ordered In<sub>0.4</sub>Al<sub>0.6</sub>As (space group R3m, no. 160) by LAK => mean atomic volume 26 Å³/atom
MoNbS<sub>4</sub> (space group P-6m2, no. 187) by GFN1-xTB (tight binding) => mean atomic volume 17 Å³/atom
Cd3Hg3S4Se2 (space group Cm) by PBEsol => mean atomic volume 26 Å³/atom
SZO (space group P4/mbm, no. 127) by PBEsol => calculated minimum direct band gap 3.382 eV
Co<sub>3</sub>Cu<sub>3</sub>Sn<sub>2</sub> (space group Amm2, no. 38), biaxial ε<sub>∥</sub> = -1.5%, (001) plane by PBEsol => net magnetization 0.2 μB/atom
S<sub>4</sub>SnZr, nanosheet, uniaxially strained in-plane by +0.75%, normal to a shortest lattice vector by PBEsol => lateral strain ε<sub>lat</sub> (in-plane) -0.135 %
AlGaO<sub>3</sub> (space group R32, no. 155), +2% biaxial strain in (0001), no Poisson relaxation by PBE => calculated minimum direct band gap 3.704 eV; vs lab value: AlGaO3 (alloy, R-3c): band gap = 6.45 eV (film, XPS energy-loss onset)
As<sub>2</sub>Ga<sub>3</sub>P (space group P3m1, no. 156), uniaxial ε_[1-100] = -3%, ε<sub>⊥</sub> = 0 by PBEsol => harmonic average of the effective mass of holes over crystal directions 0.154 m₀, strain-induced change in total energy 9.345 meV/atom, tension-positive uniaxial stress -4.489 GPa
TiSnS2Se2 (space group C2/m) by PBE+D3(BJ) => lattice constant a 13.10 Å, b-axis lattice constant 3.580 Å, unit-cell parameter c 6.450 Å, D<sub>calc</sub> 4.853 g/cc, ⟨d<sub>NN</sub>⟩ 2.529 Å, β (conventional cell) 118.4 degrees
stannous oxide, nanosheet, ε = +1% along the shortest lattice translation, zero transverse strain by SevenNet-l3i5 (machine-learned potential) => strain-induced change in total energy 0.432 meV/atom, in-plane uniaxial stress (+ tensile, − compressive) 0.364 N/m
Cu<sub>2</sub>GaO<sub>4</sub>Sc (space group P-3m1, no. 164) by MACE-MPA-0 (machine-learned potential) => C<sub>44</sub> 25.57 GPa, Poisson's ratio (Voigt–Reuss–Hill average) 0.344, longitudinal acoustic velocity (polycrystalline average) 6.119 km/s, transverse sound velocity v<sub>t</sub> of the polycrystalline aggregate 2.984 km/s, Debye temperature from elastic constants 431.0 K
MgY4ScRh2 (space group R-3m) by PET-OMat-S (machine-learned potential) => lowest zone-center optical phonon frequency (negative if imaginary) -36.64 cm^-1